First-principles data

Q: What does MVS give for Zr3In2S6 (C2/m) (-2.25% biaxial strain in the (010) plane)?
A: The electronic density of states near the Fermi level (within about 0.4 eV) is 0.368 states/eV per atom.

Task: estimate the rev-vdW-DF2 result for ZrTiWTe6 (#163).
Answer: electronic density of states near the Fermi level (within about 0.4 eV) 0.616 states/eV per atom and energy relative to the P312 ordering -0.903 meV atom⁻¹

Task: estimate the r²SCAN result for ZrVMo2N4 (#10) (67% unlike-species pairs, P2/m ordering).
Answer: electronic density of states near the Fermi level (within about 0.4 eV) 0.448 states/eV per atom and energy relative to the P2/m ordering with 44% unlike pairs -3.915 meV atom⁻¹

Q: What does r2SCAN+SOC give for ZrCrSi4C6 (#25)?
A: The electronic density of states near the Fermi level (within about 0.4 eV) is 0.145 states/eV per atom, the maximum atom-resolved spin moment is 2.111 μB and the maximum absolute m_orb over all atomic sites is 0.016 μB.

Q: What does HSE give for FeGe2 (#123) (↑↓↑↓ spin stacking of (100) planes)?
A: The electronic density of states near the Fermi level (within about 0.4 eV) is 0.271 states/eV per atom and the maximum atom-resolved spin moment is 1.861 μB.
Measurements on FeGe2 (tetragonal Al2Cu type, I4/mcm) find an ordered moment of 1.2 μB (for Fe).

Q: What does GGA-PBEsol give for Ba4ZrTaRu2O12 (#166) (remark: doubtful: the average over energy may be far from the value at the Fermi level itself, and can even change the other way)?
A: The electronic density of states near the Fermi level (within about 0.4 eV) is 0.296 states/eV per atom and the degree of spin polarisation around E_F is -62.57 %.

Task: estimate the PBEsol+SOC result for Hf3Ta2CrN6 (#156).
Answer: electronic density of states near the Fermi level (within about 0.4 eV) 0.354 states/eV per atom, maximum atom-resolved spin moment 2.030 μB and maximum absolute m_orb over all atomic sites 0.005 μB

Task: estimate the GGA-PBEsol result for Ni5Cu7 (P3m1).
Answer: electronic density of states near the Fermi level (within about 0.4 eV) 0.942 states/eV per atom, degree of spin polarisation around E_F -33.49 % and maximum atom-resolved spin moment 0.447 μB

Q: What does r²SCAN give for Y4SnPTe2 (#10) (46% unlike-species pairs, P2/m ordering)?
A: The electronic density of states near the Fermi level (within about 0.4 eV) is 0.299 states/eV per atom.

Q: What does v2-sregTM give for TiPtS2Se2 (#164)?
A: The electronic density of states near the Fermi level (within about 0.4 eV) is 0.268 states/eV per atom.

Task: estimate the GGA-PBEsol result for CrRh2Pb (#139) ((001) biaxial strain, ε_∥ = +2%, ε_⊥ = 0).
Answer: electronic density of states near the Fermi level (within about 0.4 eV) 0.653 states/eV per atom, maximum atom-resolved spin moment 2.914 μB, strain energy per atom 13.69 meV atom⁻¹ and mean in-plane normal stress in the tension-positive convention 6.776 GPa

Q: What does r²SCAN give for AgInTe2 (#31)?
A: The electronic density of states near the Fermi level (within about 0.4 eV) is 0.069 states/eV per atom and the energy relative to the I-42d ordering is 55.34 meV atom⁻¹.

Q: What does r²SCAN give for Fe7Rh3PdNi3 (P4mm) (remark: doubtful: it relaxed to a cell whose proportions differ from the given one's by over 8%)?
A: The electronic density of states near the Fermi level (within about 0.4 eV) is 0.833 states/eV per atom, the degree of spin polarisation around E_F is -65.34 % and the maximum atom-resolved spin moment is 3.355 μB.

Q: What does HSE give for TaNi3Si2 (C2/m)?
A: The electronic density of states near the Fermi level (within about 0.4 eV) is 0.366 states/eV per atom.

Q: What does r²SCAN give for C4N5S3 (#2) (at p = 1 GPa)?
A: The electronic density of states near the Fermi level (within about 0.4 eV) is 0.171 states/eV per atom.

Q: What does r²SCAN give for Fe2Au3Ge (#194) (lattice parameters set to Fe2Cu3Ge values)?
A: The electronic density of states near the Fermi level (within about 0.4 eV) is 0.524 states/eV per atom, the degree of spin polarisation around E_F is -44.93 % and the maximum atom-resolved spin moment is 2.918 μB.

Q: What does BEEF-vdW give for La3Rh4Ga4 (#71)?
A: The electronic density of states near the Fermi level (within about 0.4 eV) is 0.707 states/eV per atom.

Q: What does HSE give for TaMnIrRh (I-4m2) (remark: doubtful: it relaxed to a cell whose proportions differ from the given one's by over 8%)?
A: The electronic density of states near the Fermi level (within about 0.4 eV) is 0.302 states/eV per atom and the maximum atom-resolved spin moment is 4.357 μB.

Task: estimate the optB88-vdW+SOC result for CeNiAlGa3 (Cmcm) (on the lattice of CeNiAlSi3).
Answer: electronic density of states near the Fermi level (within about 0.4 eV) 1.213 states/eV per atom

Task: estimate the PBEsol+SOC result for CuWSe4 (P2/c).
Answer: electronic density of states near the Fermi level (within about 0.4 eV) 0.538 states/eV per atom

Q: What does BEEF-vdW give for FeIr3 (Pm-3m) (+0.8% uniaxial strain along [001])?
A: The electronic density of states near the Fermi level (within about 0.4 eV) is 1.120 states/eV per atom, the maximum atom-resolved spin moment is 2.715 μB, the strain energy per atom is 0.804 meV atom⁻¹ and the uniaxial stress (tension positive) is 2.323 GPa.

Task: estimate the LDA result for Pd2AuCuSn4 (#149).
Answer: electronic density of states near the Fermi level (within about 0.4 eV) 0.383 states/eV per atom

Q: What does r²SCAN give for Sn13C (#44)?
A: The electronic density of states near the Fermi level (within about 0.4 eV) is 0.159 states/eV per atom.

Q: What does rVV10 give for Nb4ZrSTe9 (#8)?
A: The electronic density of states near the Fermi level (within about 0.4 eV) is 0.474 states/eV per atom.

Q: What does optPBE-vdW give for LaYMnRh2 (#59)?
A: The electronic density of states near the Fermi level (within about 0.4 eV) is 0.835 states/eV per atom, the degree of spin polarisation around E_F is -25.40 % and the maximum atom-resolved spin moment is 3.547 μB.

Q: What does r²SCAN give for Cr5NiTe8 (#10)?
A: The electronic density of states near the Fermi level (within about 0.4 eV) is 0.375 states/eV per atom, the degree of spin polarisation around E_F is 13.04 % and the maximum atom-resolved spin moment is 3.500 μB.

Q: What does r2SCAN+D3(BJ) give for Zr2NbReS8 (#44) (+0.75% uniaxial strain parallel to [001])?
A: The electronic density of states near the Fermi level (within about 0.4 eV) is 0.291 states/eV per atom, the strain energy per atom is 0.466 meV atom⁻¹ and the uniaxial stress (tension positive) is 1.039 GPa.

Q: What does r2SCAN+D4 give for BaLa5O8 (#82)?
A: The electronic density of states near the Fermi level (within about 0.4 eV) is 0.461 states/eV per atom.

Task: estimate the r²SCAN result for Ba3Zn6Al3SiGe2 (C2).
Answer: electronic density of states near the Fermi level (within about 0.4 eV) 0.291 states/eV per atom

Task: estimate the OFR2 result for CaCu4SbAs (#65) (at p = 12 GPa).
Answer: electronic density of states near the Fermi level (within about 0.4 eV) 0.221 states/eV per atom

Task: estimate the rVV10 result for TaPt3Se8 (#12) (at p = 4 GPa).
Answer: electronic density of states near the Fermi level (within about 0.4 eV) 0.366 states/eV per atom

Task: estimate the GGA-PBEsol result for CrV2WN4 (#187) (9% unlike-species pairs, P-6m2 ordering).
Answer: electronic density of states near the Fermi level (within about 0.4 eV) 0.493 states/eV per atom and energy relative to the P-6m2 ordering with 18% unlike pairs 11.49 meV atom⁻¹